Simulation summary

WC gives GeC in R-3m (+3% biaxial strain in the (10-10) plane) a strain-induced change in total energy of 25.32 meV atom⁻¹ and a mean in-plane normal stress in the tension-positive convention of 10.90 GPa.
DFT-r2SCAN gives Sc3RuAg2 in P4/mmm (-1% uniaxial strain along [001]) a mean ε_trans of 0.299 %.
DSH+SOC gives Ga5BN6 in P3m1, No. 156 a calculated lowest direct band-gap energy E_dir of 3.782 eV.
GAM predicts that Ru2ZrGe in P4/mmm, No. 123 has a ΔH_f of -0.67 eV per atom.
DFT-HSE06 gives In2La3Si in P-3m1, No. 164 (remark: without LO-TO splitting) a highest optical phonon frequency at Γ of 187 cm-1.
DFT (LDA) predicts that Mg4Se3Te in Cm (+1% uniaxial strain along [010]) has a strain-induced change in total energy of 0.319 meV atom⁻¹ and a uniaxial stress (tension positive) of 0.373 GPa.
DFT-r2SCAN predicts that ZnPtAgHf in I-4m2, No. 119 (at the lattice parameters of HfRhPtZn) has a basal-plane ρλ of 11.90 10⁻¹⁶ Ω m² and a product of resistivity and electron mean free path along the c direction of 22.54 10⁻¹⁶ Ω m².
r2SCAN+rVV10 gives AlGaZn in F-43m, No. 216 a cell volume per atom of 17.4 Å3/atom.
rSCAN gives cubic perovskite FeBaO3 a DOS near E_F (about ±0.4 eV) of 0.165 states/eV per atom, a spin polarization near E_F of 29.67 % and a maximum atom-resolved spin moment of 3.447 Bohr magnetons.
MACE-MPA-0 (machine-learned potential) gives Al2Ag2La in I4/mmm, No. 139 (+3% axial strain along [110] at fixed cross-section) a min. optical phonon freq. at Γ (imag. as negative) of 54.21 cm-1.
MS-PBEl gives Sc4SiSeS2 in P2/m, No. 10 a DOS near E_F (about ±0.2 eV) of 0.373 states/eV per atom.
RPA@r2SCAN predicts that MgTa2O6 in C2/m has a ΔH_f of -3.00 eV per atom.
DFT-HSE06 gives ZnNiCoTi in F222, No. 22 a calculated band gap E_g of 0.00 eV.
r2SCAN+rVV10 predicts that YTeH in P-6m2, No. 187 has a ΔH_f of -1.38 eV per atom.
DFT-r2SCAN gives HgAg2SiS2Se2 in Fmm2, No. 42 a cell volume per atom of 24.1 Å3/atom.
DFT-HSE06 predicts that D022 TaPd3 in I4/mmm (+1.5% biaxial strain in the (001) plane) has a cell volume per atom of 15.3 Å3/atom. In the lab, unstrained TaPd3 (I4/mmm) shows a volume of 15.01 Å³/atom (diffraction).
SG4 gives NiAs-type BaO in P63/mmc (+1.2% uniaxial strain along [1-100]) a strain-induced change in total energy of 0.566 meV atom⁻¹ and a uniaxial stress (tension positive) of 0.876 GPa.
vdW-DF3-opt1 predicts that Ca2AuGa in Fm-3m (remark: without LO-TO splitting) has a highest optical phonon frequency at Γ of 202 cm-1.
r2SCAN+D3(BJ) gives S in C2/m, No. 12 a cell volume per atom of 23.8 Å3/atom. In experiments on S (Fddd), the volume is 25.32 Å³/atom (diffraction).
rMS-RPBEl gives Rh2CuSn in Fm-3m (on the lattice of Rh2CuGe) a DOS near E_F (about ±0.2 eV) of 0.342 states/eV per atom and a mean carrier speed at the Fermi energy of 5.767 10⁵ m/s.
SOGGA predicts that IrInS in Pmn21 (remark: doubtful) has an average ε_∞ of 23.84 and a directionally averaged long-wavelength refractive index of 4.882.
WC predicts that AgAuY2 in Fm-3m, No. 225 has a cell volume per atom of 22.6 Å3/atom.
HSEsol+SOC predicts that HfTiTa2Ge2 in I4mm has a calculated band gap E_g of 0.00 eV.
DFT-PBEsol predicts that ZnAlV6 in Amm2, No. 38 has a resistivity ρ at 300 K of 84.4 micro-ohm cm.